How well do first-principles methods describe Zr2PTe2 (R-3m)?

### Debye temperature
| source | value | notes |
|---|---|---|
| r2SCAN+rVV10 | 248 K | calculated |
| experiment | 250 K | single crystal, calorimetric, T^3 term of heat capacity |